Simulation summary

| compound | space group | case | experiment | theory | remark | enthalpy of formation [eV per atom] |
|---|---|---|---|---|---|---|
| Na4SiGeO6 | #8 | superlattice with 2/2 periodicity | - | PBEsol | - | -2.10 |
| BeHgSiGeAs4 | #82 | superlattice with 3/3 periodicity | - | r2SCAN | - | -0.11 |
| NaAgCdSe2 | P3m1 | - | - | r2SCAN | - | -0.74 |
| CsRbZn2Sb2 | #164 | - | - | PBEsol | - | -0.36 |
| ZrPtSi2 | Cmcm | - | - | MS-PBEl | doubtful: it includes the strain energy of another functional's geometry | -0.83 |
| Ba4PbP | #123 | - | - | SG4 | doubtful: it includes the strain energy of another functional's geometry | -0.62 |
| Mo4Fe | #87 | - | - | PBEsol | - | 0.12 |
| MnB2 | #191 | - | formation enthalpy -0.3252 eV/atom (298 K) | HSE06 | not the ground state; doubtful: it includes the strain energy of another functional's geometry | -0.01 |
| WMoRuRh | #99 | superlattice with 3/3 periodicity | - | PBEsol | - | -0.07 |
| ScNi | #221 | - | formation enthalpy -89.3 kJ/mol (give or take 0.024, by direct synthesis calorimetry) | HSE06 | doubtful: it includes the strain energy of another functional's geometry | -0.50 |
| Rb2TeSeS4 | #1 | - | - | HSE06 | - | -0.53 |
| Nb3Ti2Mo2 | #166 | - | - | r2SCAN | - | -0.06 |